First-principles data

Within r2SCAN meta-GGA, a two-dimensional crystal of TiMoS2Se2 (remark: doubtful) is found to have a work function of 5.55 eV. Within r2SCAN meta-GGA, HfTiO4 (Pmmm) (+1.5% uniaxial strain along [010], other dimensions held) is found to have a mean distance to the nearest neighbour of 2.011 Å, a shortest distance from O to its first shell of neighbours of 1.996 Å and a longest distance from O to its first shell of neighbours of 2.116 Å. MgZn2In2O6 (R3m, no. 160) (+2.4% biaxial strain in the (0001) plane, other dimensions held) was studied in DFT (PBEsol), where its calculated band gap equals 0.83 eV. Within HSE06 hybrid DFT, Sn2ZrTiO6 (Pmm2, no. 25) is found to have a calculated smallest direct gap of 2.677 eV. Within PET-MAD-S 1.6 (machine-learned potential), CaZn4Cu (Cmmm, no. 65) (-0.75% biaxial strain in the (001) plane) is found to have a volume of 16.3 Å³ per atom. Within DFT (PBE), Ba2LaTaO6 (R-3, no. 148) is found to have a volume of 16.6 Å³ per atom. TaSi4C5 (Cm) was studied in rev-vdW-DF2, where its density of states within about 0.2 eV of the Fermi level equals 0.297 states/eV per atom. Within r2SCAN meta-GGA, NaSnP (P6_3mc, no. 186) is found to have a lowest optical phonon at the zone centre (negative if imaginary) of 36.75 cm⁻¹. Within DFT (PBE), Pb2TiRuO6 (Pmm2, no. 25) (+1.6% biaxial strain in the (001) plane) (remark: doubtful: the k-mesh, or the interpolation on it, may be too coarse) is found to have a density of states within about 0.2 eV of the Fermi level of 0.362 states/eV per atom and a spin polarisation near the Fermi level of 14.29 %. Sc3AlN4 (P-6m2, no. 187) was studied in DFT (PBE), where its elastic Debye temperature equals 650.8 K. Within DFT (PBEsol), a two-dimensional crystal of WMoS3Se (+1.6% uniaxial strain in its plane, at right angles to a shortest lattice vector, other dimensions held) (remark: doubtful) is found to have an electron affinity of 4.18 eV. WMoTe4 (Pmmn) (+1.5% uniaxial strain along [001]) was studied in rVV10 (remark: without LO-TO splitting), where its highest zone-center phonon frequency equals 264 cm⁻¹. Sc2GaAlO6 (R3) (+2.25% shear strain between [0001] and [1-100]) was studied in DFT (PBE) (remark: doubtful), where its mean electron effective mass equals 2.35 electron masses. Within DFT (PBEsol), simple cubic Sn is found to have a volume of 27.9 Å³ per atom. In experiments on Sn (I41/amd), the volume is 27.05 Å³/atom (diffraction). ZrTiN2 (P4/mmm) (-1.6% biaxial strain in the (001) plane) was studied in DFT (PBE), where its volume equals 10.7 Å³ per atom. Ba2MnMoO6 (Fm-3m, no. 225) (at 4 GPa) was studied in DFT-LDA, where its net magnetic moment equals 0.37 μB per atom.